{"formula": "LiHgCl3", "sg": "C2/m, no. 12", "xc": "HSE06+D3(BJ)", "remark": "without LO-TO splitting", "highest-frequency Γ mode without LO–TO splitting [1/cm]": 327}
{"formula": "rhombohedral KNbO3", "case": "-1% biaxial strain parallel to (0001)", "measured": "unstrained KNbO3 (R3m): highest zone-centre phonon 600 cm⁻¹ (A1(TO) frequency)", "xc": "DFT (PBEsol)", "remark": "without LO-TO splitting", "highest-frequency Γ mode without LO–TO splitting [1/cm]": 580}
{"formula": "HgZn3Se2Te2", "sg": "P3m1, no. 156", "case": "uniaxial strain ε = +1.5% along [11-20]", "xc": "DFT (PBEsol)", "remark": "without LO-TO splitting", "highest-frequency Γ mode without LO–TO splitting [1/cm]": 214}
{"formula": "NaIrTe2", "sg": "P63/mmc", "case": "+0.75% biaxial strain in the (0001) plane", "xc": "HSE06 hybrid DFT", "remark": "without LO-TO splitting", "highest-frequency Γ mode without LO–TO splitting [1/cm]": 187}
{"formula": "Mg3HgO4", "sg": "P4/nmm", "xc": "DFT (PBEsol)", "remark": "without LO-TO splitting", "highest-frequency Γ mode without LO–TO splitting [1/cm]": 623}
{"formula": "MnAl", "sg": "Pm-3m, no. 221", "case": "+2% biaxial strain parallel to (111)", "xc": "SevenNet-l3i5 (machine-learned potential)", "remark": "without LO-TO splitting", "highest-frequency Γ mode without LO–TO splitting [1/cm]": 307}
{"formula": "SrPbCu2As2", "sg": "P-3m1", "xc": "r2SCAN meta-GGA", "remark": "without LO-TO splitting", "highest-frequency Γ mode without LO–TO splitting [1/cm]": 199}
{"formula": "CuTl2PSe2", "sg": "I-4m2, no. 119", "xc": "PET-OMat-S (machine-learned potential)", "remark": "without LO-TO splitting", "highest-frequency Γ mode without LO–TO splitting [1/cm]": 256}
{"formula": "LiLaTe2", "sg": "R-3m, no. 166", "xc": "DFT (PBEsol)", "remark": "without LO-TO splitting", "highest-frequency Γ mode without LO–TO splitting [1/cm]": 206}
{"formula": "Sr3BAsO3", "sg": "P63/mmc, no. 194", "xc": "SevenNet-l3i5 (machine-learned potential)", "remark": "without LO-TO splitting", "highest-frequency Γ mode without LO–TO splitting [1/cm]": 1124}
{"formula": "V3Cr2W7", "sg": "Immm, no. 71", "case": "+1.2% biaxial strain parallel to (100)", "xc": "DFT (PBEsol)", "remark": "without LO-TO splitting", "highest-frequency Γ mode without LO–TO splitting [1/cm]": 312}
{"formula": "Sn4SiGe3", "sg": "Pmm2, no. 25", "case": "shear strain of +6.75% between the [001] and [100] directions", "xc": "PET-MAD-S 1.6 (machine-learned potential)", "remark": "without LO-TO splitting", "highest-frequency Γ mode without LO–TO splitting [1/cm]": 349}
{"formula": "NiMgZn5", "sg": "P4/mmm, no. 123", "xc": "DFT (PBEsol)", "remark": "without LO-TO splitting", "highest-frequency Γ mode without LO–TO splitting [1/cm]": 264}
{"formula": "SiO2", "sg": "P6322, no. 182", "case": "uniaxial strain ε = +1.6% along [0001]", "measured": "unstrained SiO2 (rutile (stishovite), P42/mnm): highest zone-centre phonon 967 cm⁻¹ (Raman scattering)", "xc": "Vashishta (force field)", "remark": "without LO-TO splitting", "highest-frequency Γ mode without LO–TO splitting [1/cm]": 575}
{"formula": "ZrSn2S3Se3", "sg": "P3m1, no. 156", "case": "uniaxial strain ε = +1.5% along [11-20]", "xc": "HSE06+D3(BJ)", "remark": "without LO-TO splitting", "highest-frequency Γ mode without LO–TO splitting [1/cm]": 345}
{"formula": "Hf3Mn2Pd", "sg": "P4/mmm, no. 123", "xc": "r2SCAN meta-GGA", "remark": "without LO-TO splitting", "highest-frequency Γ mode without LO–TO splitting [1/cm]": 261}